DFT results

[HSE] CsBiS2 (space group R-3m): computed minimum vertical gap between the valence and conduction bands = 2.37 eV, computed SOC-corrected band gap = 1.42 eV; vs experiment: CsBiS2 (β, CsSbS2 type, P21/c): band gap = 1.43 eV
[HSE] tetragonal In2Hg4MgTe8 (space group I-4m2): computed minimum vertical gap between the valence and conduction bands = 1.16 eV
[HSE] orthorhombic Pb3O4 (space group Pbam): computed minimum vertical gap between the valence and conduction bands = 2.65 eV, computed SOC-corrected band gap = 2.00 eV, calculated density = 9.31 g/cm³, E_compound − E_competing phases = 54 meV per atom; vs experiment: Pb3O4 (P42/mbc): band gap = 2.1 eV (powder, optical); Pb3O4 (minium, P42/mbc): density = 9.1 g/cm³ (given as specific gravity)
[HSE] Y2CS (space group R-3m): computed minimum vertical gap between the valence and conduction bands = 0.75 eV, calculated density = 4.87 g/cm³, E_compound − E_competing phases = -45 meV per atom